Calculations on PtAg4 (space group R-3m) with EAM (force field) yield a B0 of 122 GPa. With MACE-MPA-0 (machine-learned potential), we obtain for ordered Ta₂Mo₀.₅W₀.₅Co (space group P4/mmm, no. 123) ((1+1) SL) a B0 of 247 GPa. With DFT (PBE), we obtain for ordered Si₀.₅Ge₀.₅C₃ (space group P-4m2, no. 115) ((1+1) SL) a B0 of 263 GPa. Calculations on zinc-blende GaSb (space group F-43m) with PET-OMAD-S (machine-learned potential) yield a B0 of 48 GPa. As measured, GaSb (F-43m) has a bulk modulus of 56 GPa (polycrystal, 298 K). With PET-OMAD-S (machine-learned potential), we obtain for ordered Sc₀.₅In₀.₅N (space group P3m1, no. 156) ((1+1) SL) a B0 of 140 GPa. With PET-MAD-S 1.6 (machine-learned potential), we obtain for Nb₆IrAu (space group P-4m2, no. 115) ((2+2) SL) a B0 of 167 GPa. Calculations on HfTiBC (space group Pc, no. 7) ((2+2) SL) with PET-MAD-S 1.6 (machine-learned potential) (remark: doubtful: it relaxed to a cell whose proportions differ from the given one's by over 8%) yield a B0 of 198 GPa. Calculations on TiWCo₄Al₂ (space group P4/mmm, no. 123) ((1+1) SL) with PET-OMat-S (machine-learned potential) yield a B0 of 186 GPa. With DFT (PBE), we obtain for ordered AlSb₀.₅As₀.₅ (space group P-4m2, no. 115) ((1+1) SL) a B0 of 57 GPa. Calculations on FeCoNi (space group Pmm2, no. 25) ((1+1) SL) with EAM (force field) yield a B0 of 154 GPa. In the lab, FeCoNi (alloy, Fm-3m) shows a bulk modulus of 177 GPa (from single-crystal sound velocities). With DFT (LDA), we obtain for CuAu-ordered GaSb₀.₅As₀.₅ ((1+1) SL) (remark: doubtful: the k-mesh, or the interpolation on it, may be too coarse) a B0 of 65 GPa. Calculations on KGeSb (space group P63mc) with PET-OMAD-S (machine-learned potential) yield a B0 of 27 GPa. With PET-OMat-S (machine-learned potential), we obtain for Hf2ZrCBN (space group Pc) (2 + 2 superlattice) a B0 of 210 GPa. Calculations on TaAlAg₂ (space group Pccm, no. 49) ((2+2) SL) with EAM (force field) (remark: doubtful: it relaxed to a cell whose proportions differ from the given one's by over 8%) yield a B0 of 98 GPa. Calculations on HfMoCN (space group P3m1, no. 156) ((1+1) SL) with PET-OMAD-S (machine-learned potential) yield a B0 of 269 GPa. Calculations on ordered Rb₀.₅K₀.₅Cl (space group P4/mmm, no. 123) ((1+1) SL) with PET-OMAD-S (machine-learned potential) yield a B0 of 20 GPa. In experiments on Rb0.5K0.5Cl (alloy, rock salt, Fm-3m), the bulk modulus is 16.9 GPa (300 K, adiabatic, from single-crystal constants, resonance). With PET-OMat-S (machine-learned potential), we obtain for L10 NiPd (space group P4/mmm, no. 123) ((1+1) SL) a B0 of 175 GPa. Calculations on ordered PdSi₀.₅Ge₀.₅ (space group Pmc2₁, no. 26) ((1+1) SL) with PET-OMAD-S (machine-learned potential) yield a B0 of 147 GPa. Calculations on ScVSi₂ (space group Pmn2₁, no. 31) with PET-OMAD-S (machine-learned potential) yield a B0 of 134 GPa. With PET-OMat-S (machine-learned potential), we obtain for FeCoPt₄Ni₂ (space group Pmmm, no. 47) ((1+1) SL) a B0 of 167 GPa. With MACE-MPA-0 (machine-learned potential), we obtain for KAgTa2O6 (space group P4/mmm) (1 + 1 superlattice) a B0 of 186 GPa. With PBE+D3(BJ), we obtain for ZrTiSe2S2 (space group P-3m1) (2 + 2 superlattice) a B0 of 39 GPa. With MACE-MPA-0+D3(BJ) (machine-learned potential), we obtain for CuAgIn2S4 (space group P-4m2) (1 + 1 superlattice) a B0 of 64 GPa. Calculations on ordered Ba₀.₅Sr₀.₅ZnNF (space group P4mm, no. 99) ((1+1) SL) with PET-MAD-S 1.6 (machine-learned potential) yield a B0 of 81 GPa.